With LDA, we obtain for ZrIr4Zn in F-43m (at 6 GPa) a V/N of 16 Å^3/atom.
Calculations on TiNbGe4 in F222 with PET-OMAD-S (machine-learned potential) yield a V/N of 16 Å^3/atom.
Experiment gives unstrained MgCO3 (R-3c) a volume of 9.32 Å³/atom (diffraction). Calculations on magnesite (MgCO3) in R-3c (-1.5% biaxial strain in the (11-20) plane) with GGA-PBE yield a V/N of 9 Å^3/atom.
With PET-OMat-S (machine-learned potential), we obtain for AuCuSn2 in P-3m1 (+3.6% uniaxial strain along [0001]) a V/N of 22 Å^3/atom.